First-principles data

A two-dimensional (2D) nanosheet of ZrSnSSe$_3$ was studied in r2SCAN, where its lattice parameter a equals 3.771 Å, its b lattice parameter equals 6.691 Å, its mean nearest-neighbour distance equals 2.611 Å, its distance between the outermost atomic planes equals 3.118 Å, its shortest Sn–neighbor distance in the first coordination shell equals 2.649 Å and its distance from tin to the furthest atom in its first coordination sphere equals 2.883 Å.

Within PBEsol, Sc$_2$Ni$_4$AlSi$_3$ [#115] is found to have a mean atomic volume of 14 Å^3/atom.

Al7PAs2Sb4 [R3m] (at 6 GPa) was studied in r2SCAN0, where its calculated bandgap energy equals 1.9 eV.

Sr$_2$CoZnO$_2$Te$_2$ [#156] was studied in HSE06, where its maximum local spin moment equals 2.530 μB.

Within HSE06, Nb$_2$CoAl$_4$ [#8] (spins ferromagnetic) is found to have a total magnetic moment per atom of 0.3 μB per atom.

Sr$_2$CaGa$_2$P$_4$ [#1] (+1% uniaxial strain along [100]) was studied in r2SCAN, where its hole eff. mass (directional harmonic avg.) equals 0.356 m_0.

Within PBEsol, Gd$_6$CoTe$_2$ [#189] (-3% uniaxial strain along [0001], other dimensions held) is found to have a D(E) averaged from about 0.2 eV below to about 0.2 eV above E$_F$ of 1.144 states/eV per atom, a degree of spin polarisation around E$_F$ of -16.17 %, a maximum local spin moment of 6.922 μB, a strain-induced change in total energy of 8.035 meV/atom and a σ$_{uniaxial}$ (tensile > 0) of -3.328 GPa.

Within rev-vdW-DF2, Ga$_2$Se$_3$ [#62] is found to have a formation energy of -0.5 eV atom⁻¹. In the lab, Ga2Se3 (phase not stated) shows a formation enthalpy of -406 kJ/mol.

Within PBEsol, MgHg$_2$ZnTe$_4$ [#160] (R3m order with 20% unlike pairs) is found to have a mean atomic volume of 33 Å^3/atom.

Sc$_2$CoAs [#38] (+2.4% biaxial strain in the (010) plane) was studied in HSE06, where its calculated bandgap energy equals 0.0 eV.

CdAl$_2$C [#194] (on the lattice of GaAl2C) was studied in HSE06, where its D(E) averaged from about 0.2 eV below to about 0.2 eV above E$_F$ equals 0.236 states/eV per atom.

Within HSE06, Co$_2$Cu$_5$Ni$_5$ [#12] (on the lattice of Co2Pt5Ni5) is found to have a calculated bandgap energy of 0.0 eV.

In4Al3Sb7 [R3m] (R3m order with 14% unlike pairs) was studied in PET-OMat-S (machine-learned potential), where its energy relative to the R3m ordering with 29% unlike pairs equals 0.328 meV/atom.

MnAlGe [#59] (spins up-down-up-down) was studied in PBEsol, where its mean atomic volume equals 15 Å^3/atom. Experiment gives MnAlGe (P4/nmm) a volume of 15.15 Å³/atom (diffraction).

Cu3In [Fm-3m] was studied in mBEEF, where its formation energy equals 0.0 eV atom⁻¹.

Within rev-vdW-DF2, MgLa$_2$Zn$_3$ [#123] is found to have a calculated bandgap energy of 0.0 eV.

CoAu2In2 [P-3m1] was studied in PBEsol, where its total magnetic moment per atom equals 0.3 μB per atom.

Within r2SCAN, V6Ga2C [P4/mmm] is found to have a second-order elastic constant C$_{33}$ of 288.8 GPa, a second-order elastic constant C$_{44}$ of 117.4 GPa, a Poisson's ratio (Voigt–Reuss–Hill average) of 0.323, a longitudinal sound velocity v$_l$ (polycrystalline) of 6.751 km s⁻¹, a polycrystalline shear wave velocity of 3.453 km s⁻¹ and a θ$_D$^el of 493.4 K.

Cs$_4$Cu$_2$PBi [#38] was studied in PBEsol (remark: doubtful), where its CBM effective mass equals 0.29 m_0.

SiP [#166] was studied in sX-LDA, where its calculated bandgap energy equals 0.7 eV. Experimentally, SiP (Cmc21) has a band gap of 1.71 eV.

CS$_{14}$ [#166] (at 2 GPa) was studied in optB88-vdW, where its calculated bandgap energy equals 2.0 eV.

Within SevenNet-l3i5 (machine-learned potential), Hf4InC2Sb [P-6m2] (at 5 GPa) is found to have a mean atomic volume of 17 Å^3/atom.

CO$_2$-III (+1.2% uniaxial strain along [100]) was studied in rev-vdW-DF2, where its calculated minimum direct band gap equals 6.838 eV.

wurtzite AlN [P63mc] (+1.5% shear strain between [1-100] and [11-20]) was studied in HSEsol, where its calculated bandgap energy equals 5.6 eV. As measured, unstrained AlN (2H, P63mc) has a band gap of 6.2 eV (direct).

Within HSE06, A-type Gd$_2$O$_3$ (+1.8% shear strain between [11-20] and [1-100]) is found to have a total magnetic moment per atom of 2.8 μB per atom.

YZn$_2$AlGa [#129] was studied in r2SCAN, where its theoretical density equals 5.842 g/cm^3 and its mean nearest-neighbour distance equals 2.593 Å.

Within r2SCAN, Na$_2$TcFCl$_5$ [#107] is found to have a formation energy of -1.5 eV atom⁻¹.

Within PBEsol, ZrCdMg2 [P4/mmm] (remark: without LO-TO splitting) is found to have a top zone-centre optical mode of 275 cm-1.

Ti$_2$PtCuAl$_2$ [#187] was studied in r2SCAN, where its lattice parameter a equals 4.346 Å, its cell length c equals 5.482 Å, its theoretical density equals 7.561 g/cm^3, its mean nearest-neighbour distance equals 2.583 Å, its shortest Al–neighbor distance in the first coordination shell equals 2.509 Å and its distance from aluminum to the furthest atom in its first coordination sphere equals 2.861 Å.

Cd$_2$HgTe$_3$ [#156] was studied in r2SCAN, where its bulk modulus K equals 40 GPa.

PbSi$_6$CGe$_6$ [#160] was studied in MACE-MPA-0 (machine-learned potential), where its formation energy equals 0.3 eV atom⁻¹.

Within HSE06, ZrCoGa$_2$ [#63] is found to have a frequency of the lowest Γ-point optical mode (negative values denote imaginary frequencies) of 119.0 cm-1.